Simulation summary

compound; symmetry; theory; volume [Å3/atom]; measured
Li2SiN2; Ibam; HSE; 9.6; -
K2Os2O9; R-3; r²SCAN; 17.0; -
B2S2O9; C2; r2SCAN+rVV10; 10.4; -
SnPS3; Pc; r²SCAN; 24.7; volume = 22.86 Å³/atom (diffraction)